With rSCAN, we obtain for ZrTi3Si4 (space group Pmm2) a N(E) within ~0.2 eV of EF of 0.441 states/eV per atom.

With MACE-MPA-0 (machine-learned potential), we obtain for Cu₂InGaO₄ (space group P-3m1, trigonal) (remark: without LO-TO splitting) a highest phonon wavenumber at q = 0 (without LO–TO splitting) of 658 cm⁻¹.

Calculations on W₂Mo₂S₇Se (space group Cm, monoclinic) (-1% uniaxial strain along [001]) with PBE+D3(BJ) yield a theoretical bandgap of 0.80 eV.

With PET-MAD-S 1.6 (machine-learned potential), we obtain for LiRh₃ (space group Imm2, orthorhombic) a V/N of 13.2 Å³ per atom.

Calculations on Rh3AgB4 (space group Pmm2) with PET-OMAD-S (machine-learned potential) (remark: doubtful: it relaxed to a cell whose proportions differ from the given one's by over 8%) yield an isotropic shear modulus μ (Hill approximation) of 81.85 GPa and an E_Hill of 221.2 GPa.

Calculations on a two-dimensional (2D) nanosheet of MoO₂Br₂ (-0.5% biaxial strain in its plane) with HSE06@PBE yield a theoretical bandgap of 2.58 eV.

Calculations on Re₂SSe₃ (space group Cm, monoclinic) with rev-vdW-DF2 yield a ρ_calc of 8.721 g/cm³, a mean nearest-neighbour distance of 2.445 Å, a lattice parameter a of 14.06 Å, a b lattice parameter of 3.234 Å, a length of lattice vector c of 5.904 Å and a β angle of the conventional unit cell of 114.5 °.

Calculations on high-temperature tetragonal NbPO₅ (-3% biaxial strain in the (001) plane) with RPBE yield a V/N of 13.4 Å³ per atom. Experiment gives unstrained NbPO5 (P4/n) a volume of 11.97 Å³/atom (diffraction).